Computed values

ordered Hf0.2Zr0.8N [I4/m], (100) biaxial strain, ε = +3.6% by MACE-MPA-0 (machine-learned potential) → volume 12.7 Å3/atom
Ba2HgMgO4 [P4/mmm] by PET-OMat-S (machine-learned potential) → volume 19.4 Å3/atom
Ta3VSe10 [P-4] by DFT-PBEsol → volume 25.3 Å3/atom
MgSiN2 [P3m1] by DFT (LDA) → volume 10.6 Å3/atom
ordered W0.5Mo0.5Se2 [P-3m1], uniaxial strain ε = -0.5% along [11-20] by MACE-MPA-0+D3(BJ) (machine-learned potential) → volume 20.4 Å3/atom
LiInS2 [P3m1] by DFT (LDA) → volume 21.6 Å3/atom [experiment: LiInS2 (Pna21): volume = 22.43 Å³/atom (diffraction)]
Pt2CuAl [P4/mmm], (100) biaxial strain, ε = +0.5% by DFT-PBE → volume 14.2 Å3/atom
HfZr2Se6 [I4/mmm] by DFT-PBE → volume 23.8 Å3/atom
ZrSn3Se8 [P-3m1] by rVV10 → volume 26.8 Å3/atom
cubic LaAlO3, uniaxial strain ε = +2% along [110] by DFT-PBE → volume 11.2 Å3/atom [experiment: unstrained LaAlO3 (Pm-3m): volume = 11.11 Å³/atom (diffraction)]
Y3LuO6 [R3], (0001) biaxial strain, ε = +1.2% by DFT-PBE → volume 14.6 Å3/atom
CoCu [Cm] by DFT-PBEsol → volume 10.9 Å3/atom
NaCl-type InAs by WC → volume 22.6 Å3/atom [experiment: InAs (F-43m): volume = 27.79 Å³/atom (diffraction)]
NaCl-type AgCl by revPBE → volume 23.3 Å3/atom [experiment: volume = 21.33 Å³/atom (diffraction)]
Ti2CuAl [P4/mmm], +1% biaxial strain in the (001) plane by PET-OMAD-S (machine-learned potential) → volume 14.8 Å3/atom
La2NiScO6 [P4/mmm] by MACE-MPA-0 (machine-learned potential) → volume 12.5 Å3/atom